DFT results

formula	symmetry	case	theory	remark	result	experiment
ordered ZnSe0.5S0.5	P-4m2	-	PET-OMAD-S+D3(BJ) (machine-learned potential)	-	formation enthalpy -0.73 eV atom⁻¹	-
Al3Ga3As2Sb4	Pm	superlattice period 1 + 1	PET-OMat-S (machine-learned potential)	-	formation enthalpy -0.20 eV atom⁻¹	-
VCoCuAl	P4mm	-	DFT-PBE	-	volume 12.4 A^3/atom	-
Ga2AlInO6	Pm	superlattice period 2 + 2	HSE06@PBE	-	calculated band gap 3.61 eV	-
CdBr2	-	sheet, two layers, parallel, Br over Br	DFT (LDA)	-	E_vac − E_CBM 4.20 eV	-
CuAu-ordered GaAs0.5P0.5	-	superlattice period 1 + 1	DFT (LDA)	-	K_0 84 GPa	-
CsRbSnCl6	F-43m	superlattice period 1 + 1	DFT-r2SCAN	doubtful	harmonic average of the effective mass of holes over crystal directions 1.621 m0	-
hcp Co	P63/mmc	-	DFT-PBE	-	electronic density of states near the Fermi level (within about 0.4 eV) 0.893 states/eV per atom; spin polarisation near the Fermi level -59.23 %; maximum local spin moment 1.592 μ_B	ordered moment = 1.71 μB (powder, for Co)
Hf2N2IBr	-	2D form, bilayer, 180° twist, I on top of N	HSE06@PBE	-	calculated direct band gap 2.815 eV	-
Ta2Nb2Si3Ge	Pm	-	DFT (LDA)	-	electronic density of states near the Fermi level (within about 0.4 eV) 0.435 states/eV per atom	-
KLiTaNbO6	R3	superlattice period 1 + 1	r²SCAN+D3(BJ)-ATM	doubtful	harmonic average of the effective mass of holes over crystal directions 2.652 m0	-
NiMn	P-6m2	-	WC	doubtful	electronic density of states near the Fermi level (within about 0.4 eV) 1.485 states/eV per atom	-
diamond-cubic Ge	Fd-3m	-	DFT-PBE	-	density 5.058 g/cm3; mean NN distance 2.493 Å; lattice parameter a 5.757 Å; average distance between Ge and its 4 nearest neighbours 2.493 Å	density = 5.32 g/cm³ (α), a = 5.658 Å (diamond, table headed low temperature)
Pd2CoNiGe2Si2	Pm	superlattice period 1 + 1	MACE-MPA-0 (machine-learned potential)	-	volume 14.1 A^3/atom	-
Co4NiPtCu2	P2/m	1 + 1 superlattice	DFT-PBEsol	-	average distance between Ni and its 12 nearest neighbours 2.492 Å; average distance between Pt and its 12 nearest neighbours 2.558 Å	-
Rb2SnCdI6	P4/m	-	AM05	-	calculated band gap 0.94 eV	-
Cu2ScAlO4	P-3m1	superlattice period 1 + 1	DFT-PBEsol	-	density 4.867 g/cm3; mean NN distance 1.876 Å; lattice parameter a 3.021 Å; length of lattice vector c 11.35 Å; average distance between Sc and its 6 nearest neighbours 2.057 Å; average distance between Al and its 6 nearest neighbours 1.971 Å	-
Li2MgAg	P4/mmm	1 + 1 superlattice	DFT-PBE	-	density 3.377 g/cm3; mean NN distance 2.900 Å; lattice parameter a 4.101 Å; length of lattice vector c 4.270 Å; average distance between Mg and its 8 nearest neighbours 2.930 Å; average distance between Ag and its 8 nearest neighbours 2.930 Å	-
Al2LaSbO6	P4/mmm	superlattice period 2 + 2	mBJ	-	harmonic average of the effective mass of holes over crystal directions 0.917 m0	-
LaPd2Ga2	P4/nmm	-	PET-MAD-S 1.6 (machine-learned potential)	-	volume 19.6 A^3/atom	-
MgSiO3	C2/m	-	rigid-ion Morse (force field)	-	volume 9.5 A^3/atom	MgSiO3 (Pbca): volume = 10.40 Å³/atom (diffraction)
BaSrTi2O6	P4/mmm	superlattice period 2 + 2	PET-OMat-S (machine-learned potential)	-	volume 12.7 A^3/atom	-
Cd2MnNiO4	P3m1	superlattice period 2 + 2	DFT-HSE06	not the ground state	maximum local spin moment 3.857 μ_B	-
Mo2S2TeSe	R3m	superlattice period 2 + 2	PBE+D3(BJ)	-	K_0 60 GPa	-